Computed values

Within mBEEF, a Ti dopant on a Hf site (TiHf) in tetragonal MgHfBi (#139) (1-in-10 replacement) is found to have a DOS within ~0.4 eV of E_F of 0.445 states/eV per atom.
Within DFT-HSE06, trigonal ZrNb3Al2C2 (11-20) (#156) (4.7-Å-thick slab) is found to have a DOS within ~0.2 eV of E_F of 0.506 states/eV per atom.
A neutral native Ag interstitial (Ag_i) in orthorhombic Au3Ag (#65) (Au-rich limit, 32-atom supercell) was studied in r2SCAN+SOC (remark: doubtful: it includes the strain energy of another functional's geometry), where its ΔE_f equals 3.5 eV.
The (11-20) surface of CaMg2AsSb (P3m1) (6.7 Å film) was studied in DFT-HSE06, where its EA equals 3.4 eV.
Nb substituting for Se in MgSeO4 (I-4) (1 in 8) was studied in DFT-r2SCAN, where its a-axis length equals 5.412 Å, its cell parameter along the c axis equals 7.877 Å, its average of the 4 shortest interatomic distances from the doping site equals 1.841 Å and its per-atom volume change ΔV/V_0 equals 3.839 %.
Within WC, orthorhombic Ti3Pt3Ge2Si (100) (#44) (4.2-Å-thick slab) is found to have an EA of 4.0 eV.
Within DFT-HSE06, a thin (110)-oriented layer of ScSbSe (film thickness ~11 Å, plane indexed on the ordered lattice, Y replacing the outermost Sc atoms) is found to have a DOS within ~0.2 eV of E_F of 0.284 states/eV per atom.
Within PET-OMat-S (machine-learned potential), the (10-10) surface of MnNi3Ga2 (P-3m1) (10.5 Å film) is found to have a specific surface energy of 1.7 J m⁻².
Within DFT-r2SCAN, a Nb dopant on a Ti site (NbTi) (6-fold site) in monoclinic Ti5PdSb2 (#15) (1-in-20 replacement) is found to have an a-axis length of 11.68 Å, a lattice constant b of 10.45 Å, a cell parameter along the c axis of 5.217 Å, an average of the 6 shortest interatomic distances from the doping site of 2.722 Å and a per-atom volume change ΔV/V_0 of 0.272 %.
The (111) surface of UGe3 (Pm-3m) (4.8 Å film) was studied in DFT-HSE06, where its calculated bandgap equals 0.0 eV. In experiments on bulk UGe3 (Pm-3m), the band gap is 0 eV (a metal, no gap).
tetragonal ordered Ba0.5Sr1.5Zn (110) (#99) (5.5-Å-thick slab) was studied in PET-OMat-S (machine-learned potential), where its specific surface energy equals 0.3 J m⁻².
Within DFT-r2SCAN, a neutral Al vacancy (8-fold site) in Y3Ru2Al9 (Immm) (28-atom cell, from the pure elements) is found to have a ΔE_f of 2.2 eV.
Neutral B at an interstitial site (B_i) in fcc Ni (27-atom host supercell, chemical potentials taken from the elemental phases) was studied in DFT-PBEsol, where its ΔE_f equals 0.3 eV.
spinel Mg2GeO4 was studied in DFT-HSE06, where its G_VRH equals 109.7 GPa, its Young's modulus E in the Hill approximation equals 273.6 GPa, its elastic constant C11 equals 298.9 GPa, its elastic constant C12 equals 120.6 GPa, its elastic constant C44 equals 126.0 GPa and its Poisson's ratio from the Hill-averaged bulk and shear moduli equals 0.247. Measurements on it find a shear modulus of 110 GPa (spinel, single crystal, 298 K), a C11 of 300 GPa (spinel, single crystal, 298 K), a C12 of 118 GPa (spinel, single crystal, 298 K) and a C44 of 126 GPa (spinel, single crystal, 298 K).
Within PBEsol+DMFT, the (100) surface of Mg3MnO4 (I4/mmm) (6.4 Å film) (remark: not the ground state) is found to have a largest persistent d-electron local moment in the paramagnet of 4.844 μ_B and a largest instantaneous d-shell moment m_inst of 4.859 μ_B.
tetragonal BaIr2BAs (#107) was studied in DFT-PBEsol, where its bulk modulus B equals 102 GPa.
monoclinic In2Ga4As5Sb (#5) was studied in DFT-r2SCAN, where its calculated largest spacing between adjacent energy levels near the Fermi level equals 0.385 eV and its calculated highest occupied to lowest unoccupied eigenvalue gap equals 0.385 eV.
Within HISS, neutral antisite Cu on the Pt sublattice (CuPt) (next to 8 Cu and 4 Pt) in orthorhombic Pt3Cu5 (#65) (periodic cell with 32 atoms) is found to have a DOS within ~0.4 eV of E_F of 0.296 states/eV per atom.
Within rigid-ion Morse (force field), orthorhombic Zn3NiO4 (#65) (remark: not the ground state) is found to have a Debye temperature from elastic constants of 628.0 K.
Within Hartree-Fock, monoclinic Rb2CuCl2Br2 (#14) (remark: doubtful) is found to have a maximum site-projected spin moment of 0.936 μ_B.
tetragonal LaInO (100) (#129) (6.1-Å-thick slab) was studied in DFT-r2SCAN, where its vacuum work function equals 2.8 eV.
cubic Cs2KRhF6 (110) (#225) (12.7-Å-thick slab) was studied in DFT-PBEsol, where its EA equals 2.7 eV.
orthorhombic ordered AlP0.5As0.5 (#29) was studied in PET-OMat-S (machine-learned potential), where its Debye temperature from elastic constants equals 446.9 K.
An Au dopant on an Ag site (AuAg) in tetragonal W4Ag (#87) (1-in-5 replacement) was studied in PET-OMAD-S (machine-learned potential), where its energy of substitution equals -0.7 eV.
Within DFT-r2SCAN, the (100) surface of Mg3SnSe4 (I-42m) (9.2 Å film) is found to have a mean nearest-neighbour distance of 2.524 Å, an extent of the slab's atomic coordinates along the surface normal of 8.849 Å and a shortest nearest-neighbor distance of 2.387 Å.
SrRhO4 (C2/c) was studied in DFT-PBEsol (remark: doubtful), where its ΔH_f equals -1.4 eV per atom.
Within DFT-HSE06, a Se dopant on an As site (SeAs) (site 3 of 4) in rhombohedral Ga7P3As4 (#160) (with 6.25% selenium) is found to have a calculated largest spacing between adjacent energy levels near the Fermi level of 1.355 eV and a calculated highest occupied to lowest unoccupied eigenvalue gap of 0.000 eV.
Within DFT-PBEsol, orthorhombic Co2PtNi3 (#38) is found to have an a-axis length of 4.071 Å, a lattice constant b of 2.570 Å and a cell parameter along the c axis of 13.02 Å.
Within DFT-HSE06, a thin (001)-oriented layer of Pd2Au5Ag2 (film thickness ~8 Å, plane indexed on the ordered lattice, Zn replacing the outermost Au atoms) is found to have a DOS within ~0.2 eV of E_F of 0.269 states/eV per atom.
tetragonal Sc2CoSi2 (100) (#127) (12.2-Å-thick slab) was studied in r2SCAN+rVV10, where its specific surface energy equals 2.0 J m⁻².
A Si dopant on a P site (SiP) (site 3 of 3) in tetragonal Al3NP2 (#115) (1-in-16 replacement) was studied in DFT-r2SCAN (remark: doubtful), where its total spin moment m_s of the cell equals 0.259 μ_B and its maximum site-projected spin moment equals 0.082 μ_B.
Within r2SCAN+rVV10, tetragonal Ta4NiP (#124) is found to have a mean atomic volume of 15 Å3/atom.